DFT results

| Compound | Symmetry | Method | G-modulus [GPa] | Young's modulus [GPa] | expt. |
|---|---|---|---|---|---|
| AlWO4 | C2/m | r²SCAN+U | 153 | 385 | - |
| orthorhombic LiNb2O5 | Cmcm | r2SCAN meta-GGA | 50 | 134 | - |
| InAlTe2 | R3m | r²SCAN+rVV10 | 15 | 38 | - |
| rhombohedral Ni2FeRuO6 | R3 | r²SCAN+U | 89 | 232 | - |
| Fe3NiN | Pm-3m | r2SCAN meta-GGA | 58 | 158 | - |
| pyrite-type RuO2 | - | r2SCAN meta-GGA | 159 | 398 | - |
| MAB phase Mn2AlB2 | - | r2SCAN meta-GGA | 140 | 314 | shear modulus 102 GPa (with 9 to 12 vol% of impurity phases, at 300 K, by resonant ultrasound spectroscopy, on a polycrystal), Young's modulus 243 GPa (with 9 to 12 vol% of impurity phases, at 300 K, by resonant ultrasound spectroscopy, on a polycrystal) |
| rhombohedral Ca3PaHf3TaO14 | R-3m | r2SCAN meta-GGA | 98 | 244 | - |